ScGeSbTe₄, neutral Te on the Sc site (Te_Sc) in a sheet, supercell of 28 atoms
functional: PBEsol
work function φ: 4.99 eV

K2CaC2O6 (R-3m), Al substituting for C, 12.5% Al
functional: LDA
remark: doubtful: the moment doesn't fit the electron count, so bands are partly filled on this k-mesh
total spin moment m_s of the cell: 0.749 Bohr magnetons
largest local spin magnetic moment μ_spin: 0.135 Bohr magnetons

ordered Mg₀.₅Zn₀.₅O(112̄0) surface (P3m1), thickness t = 6.6 Å
functional: r2SCAN+rVV10
computed smallest direct gap: 2.663 eV
experiment: Mg0.5Zn0.5O (alloy, P63mc): band gap 4.5 eV (film)

WGeSi (I4mm)
functional: SevenNet-l3i5 (machine-learned potential)
lowest zone-center optical phonon frequency (negative if imaginary): 157.1 cm^-1

Pt₃NiAl₄ (R3), Zn substituting for Ni (Zn_Ni), sublattice concentration 1/4
functional: r2SCAN
substitution energy E_sub: 0.77 eV

Mg₂Bi₃SbO₁₂ (Cmm2)
functional: PBEsol
E_f: -1.43 eV/atom

CaN₂ (I4/mmm), P substituting for N (P_N), sublattice concentration 1/16
functional: PET-OMAD-S (machine-learned potential)
substitution energy E_sub: 1.05 eV

NaLi₆Sc (R3̄m)
functional: PBEsol
cell parameter a: 4.988 Å
unit-cell edge length c: 24.71 Å

Fe, (0001) film, about 10 Å thick, with Ni for the outermost Fe
functional: r2SCAN
computed energy gap: 0.00 eV

TiWRu₂ (P4/mmm)
functional: r2SCAN
computed energy gap: 0.00 eV

InAlZnO4 (R3m), (11-20) surface, 6.6 Å film
functional: HSEsol
computed smallest direct gap: 3.237 eV

CsIO3 (R3m), neutral O vacancy, 35-atom cell, from the pure elements
functional: r2SCAN
E_form: 1.82 eV

Ga₃As₂Sb(100) surface (C2), thickness t = 18.5 Å
functional: HSE06@PBE
electron affinity: 3.83 eV

ordered ReNi₂Ga₀.₅Al₀.₅ (C2/m)
functional: PBEsol
density of electronic states g(E) within roughly 0.4 eV on either side of the Fermi level: 1.070 states/eV per atom

RuTi(110) surface (Pm3̄m), thickness t = 8.6 Å
functional: PBEsol
density of electronic states g(E) within roughly 0.2 eV on either side of the Fermi level: 0.708 states/eV per atom

antifluorite Mg₂Sn(111) surface (Fm3̄m), thickness t = 3.9 Å
functional: PBEsol
remark: doubtful: it includes the strain energy of another functional's geometry
surface energy γ: 0.57 J/m^2

ordered SnS₀.₅Se₀.₅(112̄0) surface (R3̄m), thickness t = 8.3 Å
functional: PBEsol
surface energy γ: 0.28 J/m^2

TaWMo(100) surface (Fmm2), thickness t = 6.4 Å
functional: r2SCAN
work function φ: 3.99 eV

HfTa₂NbC₄ (C2/m)
functional: PET-OMat-S (machine-learned potential)
lowest zone-center optical phonon frequency (negative if imaginary): 105.5 cm^-1

W₅Mo₂(110) surface (C2/m), thickness t = 12.9 Å
functional: PBEsol
work function φ: 4.61 eV

antifluorite K₂Te, neutral K vacancy (V_K), supercell of 24 atoms
functional: r2SCAN
total spin moment m_s of the cell: 1 Bohr magnetons
largest local spin magnetic moment μ_spin: 0.116 Bohr magnetons

ordered Sn₀.₅Ge₀.₅Sb₂Te₄ (C2/m), isolated sheet, 1-layer
functional: HSE06@PBE
electron affinity: 3.98 eV

cuprite (Cu₂O), (111) facet, thickness t = 9.8 Å
functional: PBEsol
computed energy gap: 0.54 eV
experiment: bulk Cu2O (cuprite, Pn-3m): band gap 2.06 eV

Mg2CdZnO4 (P1), neutral O vacancy (site 8 of 8), 32-atom cell
functional: PBE
computed largest eigenvalue gap in the neighborhood of the Fermi level: 1.204 eV
computed E_gap (HOMO-LUMO): 1.204 eV

CrOCl (Pmmn), isolated sheet, 2L
functional: vdW-DF-C09
magnetic moment: 1.00 μ_B/atom

MoVTe₄ (P6̄m2), Sb substituting for Te (Sb_Te) (next to 3 Mo), Sb doping level: 25%
functional: rev-vdW-DF2
cell parameter a: 3.513 Å
unit-cell edge length c: 13.65 Å
average distance from the dopant site to its 3 nearest neighbors: 2.797 Å
change in cell volume per atom: -3.470 %

AgCuGa2O4 (P-6m2), (11-20) surface, 6.0 Å film
functional: SCAN
remark: doubtful: it includes the strain energy of another functional's geometry
surface energy γ: 1.10 J/m^2

ZrWS₃Se (P3m1), neutral W vacancy (V_W), supercell of 24 atoms
functional: TPSS
density of electronic states g(E) within roughly 0.4 eV on either side of the Fermi level: 0.536 states/eV per atom

ordered InSe₀.₇₅S₀.₂₅, isolated sheet
functional: HSE06@PBE
remark: doubtful
ionization potential (IP): 6.47 eV

Mn₂Fe₂Pt₅Ni₇ (P2)
functional: PET-OMat-S (machine-learned potential)
E_f: -0.21 eV/atom

GaS, Sb substituting for S in a sheet, 1 in 18
functional: SevenNet-l3i5 (machine-learned potential)
substitution energy E_sub: 1.95 eV

GaSb(100) surface (I4̄m2), thickness t = 16.4 Å
functional: PBEsol
average nearest-neighbor distance: 2.793 Å
geometric slab thickness excluding atomic radii: 13.99 Å
minimum interatomic distance: 2.788 Å